DFT-PBEsol run on 2H-zinc(II) sulfide, -3% strain along [0001], no Poisson relaxation finished: orientationally averaged effective hole mass (harmonic average) = 0.410 m0, energy difference ΔE with respect to the unstrained lattice = 8.778 meV/atom, uniaxial stress σ (positive in tension) = -4.712 GPa; vs experimental value: unstrained ZnS (P63mc): hole mass 0.49 m_e (in the basal plane, top)
PET-OMAD-S (machine-learned potential) run on intermetallic TiTaAl₂ [I4/mmm, no. 139] finished: formation enthalpy = -0.34 eV atom⁻¹
DFT-PBEsol run on wurtzite AlN [P63mc], at 10 GPa finished: volumetric strain = -4.442 %
AM05 run on ordered Ge₀.₅Si₀.₅C [R3m, no. 160], biaxially strained by -3.6% in the (112̄0) plane, cell otherwise fixed (remark: doubtful: the gap is so narrow that the bands may be crossed or inverted) finished: calculated lowest direct band-gap energy E_dir = 1.805 eV
PBEsol on HSE06 bands with spin–orbit coupling run on rock-salt CaS [Fm-3m], -2% uniaxial strain along [001] finished: electron mobility (directional average, 300 K) = 84.15 cm²/Vs, μe along the stress axis at 300 K = 75.73 cm²/Vs, electron mobility μe at 300 K averaged over directions normal to the stress axis = 88.36 cm²/Vs, μp at 300 K (isotropic average) = 36.27 cm²/Vs, hole mobility along the stress direction at 300 K = 44.48 cm²/Vs, mean hole mobility transverse to the applied stress at 300 K = 32.16 cm²/Vs
DFT-PBEsol run on Rb3AuO [Pm-3m], on the lattice of K3AuO finished: calculated band gap = 0.00 eV
SevenNet-l3i5 (machine-learned potential) run on B2 cobalt aluminide, +2% strain along [001], no Poisson relaxation finished: energy difference ΔE with respect to the unstrained lattice = 3.620 meV/atom, uniaxial stress σ (positive in tension) = 4.893 GPa
DFT-PBEsol run on calcite (calcium carbonate) finished: lowest optical-branch frequency at the BZ center (negative for an imaginary mode) = 98.34 cm⁻¹